{"compound": "α-MnTe", "experiment": "ordered moment = 5 μB (NiAs type, for Mn)", "method": "r2SCAN", "maximum atom-resolved spin moment [μ_B]": 4.249}
{"compound": "Ti₃SiO₈", "space_group": "P2/m, monoclinic", "system": "-3.6% (001) biaxial strain, out-of-plane dimension fixed", "method": "LAK", "remark": "doubtful", "conduction-band effective mass [m₀]": 1.11}
{"compound": "sodium hafnium chloride (Na₂Hf₃Cl₈)", "space_group": "R3m, rhombohedral", "method": "PET-MAD-S 1.6 (machine-learned potential)", "lowest optical-branch frequency at the BZ center (negative for an imaginary mode) [cm-1]": 84.07}
{"compound": "SnHfCaPbO₆", "space_group": "F4̄3m, cubic", "method": "vdW-DF-C09", "volume per atom [A^3/atom]": 13.7}
{"compound": "gold mercury lead phosphide (AuHgPbP₂)", "space_group": "Cm, monoclinic", "system": "uniaxial strain ε = -2.4% along [001]", "method": "PBEsol", "DOS near EF (about ±0.2 eV) [states/eV per atom]": 0.385, "strain energy [meV/atom]": -0.566, "stress along the uniaxial loading direction (positive for tension) [GPa]": 0.277}
{"compound": "Sn₂GeSi", "space_group": "Pmm2, orthorhombic", "system": "-2.25% [100] uniaxial strain, lateral dimensions fixed", "method": "PBE", "average distance from each atom to its closest neighbor [Å]": 2.564, "minimum distance from Si to its nearest neighbors [Å]": 2.487, "distance from silicon to the furthest atom in its first coordination sphere [Å]": 2.621}
{"compound": "WSb", "space_group": "P63/mmc", "system": "on the lattice of CrSb", "method": "PBE", "remark": "doubtful", "mean Fermi speed [10⁵ m/s]": 2.986}
{"compound": "tantalum zinc silicide (Ta₂ZnSi)", "space_group": "Pmmm, orthorhombic", "system": "cell parameters taken from Ta₂ZnGe", "method": "RPBE", "remark": "doubtful", "mean Fermi speed [10⁵ m/s]": 5.357}
{"compound": "CuO", "space_group": "P42/mmc", "system": "on the lattice of AgO", "method": "RPBE", "DOS near EF (about ±0.2 eV) [states/eV per atom]": 0.629, "mean Fermi speed [10⁵ m/s]": 2.698, "elastic constant C11 [GPa]": 31.70, "elastic constant C12 [GPa]": 14.27, "elastic constant C13 [GPa]": -14.55, "elastic constant C33 [GPa]": 102.2}
{"compound": "In5TlBi6", "space_group": "P-4m2", "method": "PBE+D3(BJ)", "calculated VBM–CBM gap [eV]": 0.00}
{"compound": "beta-Sn₃N₄", "method": "PBEsol", "lowest optical-branch frequency at the BZ center (negative for an imaginary mode) [cm-1]": 32.17}
{"compound": "Li-Au compound LiAu₃", "space_group": "I4/mmm, tetragonal", "system": "(001) biaxial strain, ε = +1.5%", "method": "PBEsol", "calculated VBM–CBM gap [eV]": 0.00}
{"compound": "rock-salt VN", "space_group": "Fm-3m", "system": "on the lattice of TiN", "experiment": "VN (Fm-3m): Poisson's ratio = 0.256 (film, VRH average of measured elastic constants); unstrained VN (B1, Fm-3m): Debye temperature = 420 K (calorimetric, computed per mole of metal atoms only, low-temperature specific heat)", "method": "PBEsol", "maximum atom-resolved spin moment [μ_B]": 0.000, "νH": 0.252, "aggregate compressional wave velocity VP [km/s]": 8.320, "transverse sound velocity vt of the polycrystalline aggregate [km/s]": 4.791, "Debye temperature derived from elastic moduli [K]": 753.1}
{"compound": "chromium molybdenum boride (CrMoB₄)", "space_group": "P6̄m2, hexagonal", "method": "PBE", "volume per atom [A^3/atom]": 8.5}
{"compound": "magnesium zinc oxide (Mg₃Zn₅O₈)", "space_group": "Pm, monoclinic", "system": "(001) biaxial strain, ε = +2%", "method": "HSE06@PBE", "calculated minimum direct band gap [eV]": 3.176}
{"compound": "Na2SiMoO6", "space_group": "R-3", "method": "PBEsol", "volumetric mass density [g cm⁻³]": 4.460, "average distance from each atom to its closest neighbor [Å]": 1.925, "unit-cell parameter a [Å]": 5.192, "unit-cell parameter c [Å]": 12.73, "mean distance between the silicon site and the 3 closest atoms [Å]": 1.781}
{"compound": "In2Al2N3P", "space_group": "Pmm2", "method": "LDA", "DOS near EF (about ±0.2 eV) [states/eV per atom]": 0.081}
{"compound": "hafnium titanium tantalum oxide (HfTiTa₂O₈)", "space_group": "C222, orthorhombic", "method": "LDA", "remark": "doubtful", "DOS near EF (about ±0.4 eV) [states/eV per atom]": 0.461, "spin polarization ratio near the Fermi energy [%]": 54.25}
{"compound": "NaCl-type GaTe", "system": "under 4 GPa", "experiment": "GaTe (layered, C2/m) at ambient pressure: band gap = 1.66 eV (300 K)", "method": "PBE", "calculated VBM–CBM gap [eV]": 0.00}
{"compound": "scandium tin carbide (Sc₃SnC)", "space_group": "Pm3̄m, cubic", "method": "PBEsol", "remark": "without LO-TO splitting", "highest phonon wavenumber at q = 0 (without LO–TO splitting) [cm-1]": 516}
{"compound": "ReGe2", "space_group": "C2/m", "method": "PBE", "volume per atom [A^3/atom]": 16.5}
{"compound": "sodium copper oxide (Na₂CuO₂)", "space_group": "Immm, orthorhombic", "method": "PBE", "E_form [eV/atom]": -1.03}
{"compound": "palladium nickel telluride (Pd₅NiTe₆)", "space_group": "P3̄m1, trigonal", "system": "uniaxial strain ε = -2.25% along [0001]", "method": "PET-OMat-S (machine-learned potential)", "volume per atom [A^3/atom]": 21.3}
{"compound": "GeSiN₂O", "space_group": "Cm, monoclinic", "system": "(001) biaxial strain, ε = -0.5%", "method": "PBE", "calculated VBM–CBM gap [eV]": 3.62}